Q: What does RPA@r2SCAN give for Ni₂CoTa (Amm2)?
A: The heat of formation is -0.3 eV/atom.

Task: estimate the r2SCAN result for V₂NbP (Cmcm) (-3% equibiaxial strain in (001)).
Answer: first-shell V bond distance (max.) 3.016 angstrom and strain perpendicular to the (001) plane 2.546 %

Task: estimate the PBEsol result for MnCrSc₂CSi₂ (Cm) (Cm site ordering, fraction of unlike pairs = 100%).
Answer: mean atomic volume 14 Å3/atom

Q: What does PBEsol give for Rb2LiCrI6 (P-3m1)?
A: The largest single-site spin moment (m_max) is 2.970 Bohr magnetons.

Q: What does PET-OMat-S (machine-learned potential) give for PtPd₂CoGe₈ (C2)?
A: The heat of formation is -0.2 eV/atom.

Q: What does PBEsol give for Ga₆ScMg (P4/mmm)?
A: The mean atomic volume is 17 Å3/atom.

Task: estimate the HSE06+D3 result for C₁₇H₂₂B₁₀ (P-1) (at 0.5 gigapascals).
Answer: mean atomic volume 9 Å3/atom
In the lab, C17H22B10 (P-1) at ambient pressure shows a volume of 9.63 Å³/atom (293 K, diffraction).

Q: What does GAM give for PtIrNiSi3 (Pm) (remark: doubtful: it includes the strain energy of another functional's geometry)?
A: The heat of formation is -0.8 eV/atom.

Task: estimate the GFN1-xTB (tight binding) result for SiGe (Pnnm).
Answer: ΘD (elastic) 382.7 K

Task: estimate the LDA result for MoCrO₃ (R-3c).
Answer: density of electronic states g(E) within roughly 0.2 eV on either side of the Fermi level 0.845 states/eV per atom, spin polarisation near the Fermi level 15.69 % and largest single-site spin moment (m_max) 3.422 Bohr magnetons

Task: estimate the BEEF-vdW result for Pd2Sn3 (P-3m1) (on the lattice of Pd2In3).
Answer: density of electronic states g(E) within roughly 0.2 eV on either side of the Fermi level 0.467 states/eV per atom

Q: What does PET-OMat-S (machine-learned potential) give for WHfO₅ (Cm)?
A: The mean atomic volume is 15 Å3/atom.

Q: What does PBEsol give for Al₂CuNi₃ (P3m1) (+1.2% equibiaxial strain in (11-20))?
A: The density of electronic states g(E) within roughly 0.2 eV on either side of the Fermi level is 0.736 states/eV per atom, the strain energy is 3.059 meV per atom and the mean biaxial stress (tension positive) is 3.438 GPa.

Q: What does optPBE-vdW give for Mo₄Ru₃ (I4/mmm) (keeping the W₃Mo₄ lattice)?
A: The density of electronic states g(E) within roughly 0.2 eV on either side of the Fermi level is 1.309 states/eV per atom.

Task: estimate the rVV10 result for C₆H₉AlF₃NO (P2₁/c).
Answer: heat of formation -0.9 eV/atom

Task: estimate the PBEsol result for WAlInO₆ (P-31c) (under biaxial strain of +2.4% in the (11-20) plane, other dimensions fixed).
Answer: strain energy 13.66 meV per atom and mean biaxial stress (tension positive) 8.299 GPa